Computed values

HSE06 predicts that Br13Cs6Li9S2 [#1] (far pair) has a theoretical widest gap near the Fermi level of 2.717 eV, a theoretical gap between filled and empty levels of 2.197 eV, a net spin moment of the cell of 2 μB and a largest spin moment on one atom of 0.574 μB.
HSE06 predicts that the (100) surface plane of Nb5Ti [#65] (4.6 Å film) has a theoretical band gap of 0.00 eV.
mBEEF gives CaSb2O4 [C2/m] (remark: doubtful: it relaxed to a cell whose proportions differ from the given one's by over 8%) a volume of 18.3 Å³/atom.
SG4 gives In substituting for Ga in BaAu2GaGe [I-4m2] (11.1% In) a density of states within about 0.4 eV of the Fermi level of 0.479 states/eV per atom.
LDA predicts that Pt4Rh [#87] (remark: doubtful: it includes the strain energy of another functional's geometry) has an energy of formation of 0.02 eV/atom.
When BiNbO4 (P-1) is measured, the volume is 13.55 Å³/atom (diffraction). r2SCAN predicts that BiNbO4 [#88] has a volume of 13.4 Å³/atom.
HSE06 predicts that AuGa2Pt [#164] has an energy of formation of -0.50 eV/atom.
HSE06 predicts that the (110) surface of K2NaRhF6 [Fm-3m] (8.9 Å film) has a mean distance to the nearest neighbour of 2.143 Å, a distance between the film's outermost nuclei of 8.486 Å and a shortest distance between two atoms of 1.937 Å.
SevenNet-l3i5 (machine-learned potential) predicts that elpasolite CuF6NaRb2 has a volume of 15.5 Å³/atom.
r2SCAN+SOC gives vanadium substituting for Zr in Rh3Zn2Zr [#164] (1 in 6) (remark: doubtful: it includes the strain energy of another functional's geometry) a substitution energy of 1.21 eV.
vdW-DF-C09 gives the (110) surface plane of InMgRhZr [#216] (11.6 Å film) a work function of 3.49 eV.
r2SCAN+D3(BJ) predicts that Re substituting for Sr in infinite-layer CuO2Sr (1 in 8) (remark: doubtful: differences from other cells or methods may come from unequal k-meshes, smearings or other settings) has a largest spin moment on one atom of 1.317 μB.
PET-MAD-S 1.6+D3(BJ) (machine-learned potential) predicts that a two-dimensional structure of ordered Hf0.25Zr0.5Ti0.25S2 [#3] (1 layer) has a cleavage energy of 0.38 J/m2.
r2SCAN predicts that Ca8PdAu5 [I-4] has a lattice constant a of 9.015 Å and a lattice constant c of 9.061 Å.
r2SCAN predicts that AgCsSe3U [#63] has a density of states within about 0.4 eV of the Fermi level of 0.283 states/eV per atom, a spin polarisation near the Fermi level of 99.98 % and a largest spin moment on one atom of 2.108 μB.
HSE06 predicts that RuSn4 [#68] has a theoretical band gap of 0.00 eV.
r2SCAN+rVV10 predicts that GaOSc3 [#194] has an energy of formation of -1.65 eV/atom.
optPBE-vdW predicts that Re substituting for Mn in AgIn2MnTe4 [#121] (1 in 4) has a density of states within about 0.4 eV of the Fermi level of 0.371 states/eV per atom, a spin polarisation near the Fermi level of -26.31 %, a net spin moment of the cell of 14.02 μB and a largest spin moment on one atom of 4.121 μB.
HSE06+D3(BJ) predicts that a neutral missing S atom (site 2 of 3) in ordered Hf0.5Zr0.5S0.75Se1.25 [#1] (48-atom cell, from the pure elements) (remark: doubtful: it includes the strain energy of another functional's geometry) has a defect formation energy of 4.24 eV.
HSE06 predicts that AlCa2Zn3 [#194] has an energy of formation of -0.29 eV/atom.
r2SCAN+rVV10 predicts that Pb substituting for Ag in Ag4LaMg8 [#139] (12.5% Pb) has a density of states within about 0.4 eV of the Fermi level of 0.435 states/eV per atom.
PBEsol predicts that MnNi2Al3 [P4/mmm] has a lattice constant a of 2.800 Å, a lattice constant c of 9.195 Å, a density of 5.836 g/cm³, a mean distance to the nearest neighbour of 2.488 Å and a shortest distance between two atoms of 2.471 Å.
vdW-DF2 gives a neutral O vacancy (6-fold site) in Ca6PtO8 [Fm-3m] (30-atom cell) a net spin moment of the cell of 0.000 μB and a largest spin moment on one atom of 0.000 μB.
PBEsol predicts that the (10-11) surface of TiCo6Si6 [P6/mmm] (7.3 Å film) has a work function of 5.09 eV.
PBEsol predicts that Sn substituting for Ga in Ga4Pd4Y3 [#12] (1 in 12) has a density of states within about 0.4 eV of the Fermi level of 0.552 states/eV per atom.
TM predicts that the (001) surface plane of Al3O6Y [#15] (10.2 Å film) has an ionization energy of 6.19 eV.
PBEsol gives Se substituting for P in ScZr2P [Cmcm] (1 in 6) a density of states within about 0.4 eV of the Fermi level of 0.894 states/eV per atom.
r2SCAN predicts that Ba substituting for Sr in AlPt4Si3Sr2 [#21] (1 in 6) has a substitution energy of 0.64 eV.
r2SCAN gives a neutral missing Rh atom (site 2 of 4) in ordered Sr0.75Ca0.25Rh2 [#8] (36-atom cell) a mean outward shift of the defect site's first shell of neighbours of 0.074 Å and a largest shift of a host atom of 0.111 Å.
HISS gives Al substituting for Pt in LaPdPt2Si2 [#12] (1 in 8) a density of states within about 0.4 eV of the Fermi level of 0.328 states/eV per atom.
r2SCAN gives Ta substituting for W in a sheet of F3OW (1 in 4) a density of states within about 0.4 eV of the Fermi level of 0.366 states/eV per atom.
MACE-MPA-0 (machine-learned potential) predicts that Ba3Ge2Mg [#72] has an energy of formation of -0.44 eV/atom.